Simulation summary

Task: estimate the DFT-LDA result for cubic perovskite CaCsF3.
Answer: calculated VBM–CBM gap 6.54 eV

Task: estimate the PET-OMat-S (machine-learned potential) result for AgIn4AuSn4 (C2).
Answer: ΔEf -0.07 eV per atom

Q: What does DFT (PBE) give for Al3NiCoCu (P3m1)?
A: The atomic volume is 12.3 A^3/atom.

Task: estimate the BLYP result for CuAlNF (P3m1) (remark: without LO-TO splitting).
Answer: highest phonon wavenumber at q = 0 (without LO–TO splitting) 710 cm⁻¹

When Mo (Im-3m) is measured, the C44 is 109 GPa (bcc, single crystal).
Task: estimate the DFT (PBE) result for body-centered cubic Mo.
Answer: C44 101.1 GPa

Task: estimate the DFT (PBEsol) result for ZrWC (P3m1) (remark: without LO-TO splitting).
Answer: highest phonon wavenumber at q = 0 (without LO–TO splitting) 631 cm⁻¹

Q: What does DFT (PBEsol) give for In2Au2SeS3 (C2)?
A: The atomic volume is 23.8 A^3/atom.

Experiment gives VLiCs2S4 (Fddd) a = 5.832, b = 13.61, c = 24.177 Å (X-ray diffraction, on the paper's own axes).
Q: What does r2SCAN meta-GGA give for VLiCs2S4 (Fddd)?
A: The a-axis lattice constant is 5.878 Å, the unit-cell edge length b is 13.84 Å, the lattice parameter c is 24.58 Å, the ρ is 3.002 g/cm^3 and the mean nearest-neighbour (NN) spacing is 2.539 Å.

Task: estimate the DFT (PBE) result for Hf2WSiC4 (P3m1).
Answer: density of states within about 0.2 eV of the Fermi energy 0.405 states/eV per atom

Task: estimate the PET-OMat-S (machine-learned potential) result for NbTaAsP (Imm2).
Answer: atomic volume 16.9 A^3/atom

Q: What does rev-vdW-DF2 give for InScPI (P4mm) (at 1.5 GPa)?
A: The a-axis lattice constant is 3.656 Å, the lattice parameter c is 8.429 Å, the ρ is 4.682 g/cm^3, the mean nearest-neighbour (NN) spacing is 2.828 Å, the shortest bond length from I to its first coordination sphere is 3.190 Å and the longest I–neighbour distance in the first coordination sphere is 3.190 Å.

As measured, Ta2O5 (Pmmm) has a volume of 12.73 Å³/atom (diffraction).
Task: estimate the vdW-DF-cx result for B-Ta2O5.
Answer: atomic volume 11.9 A^3/atom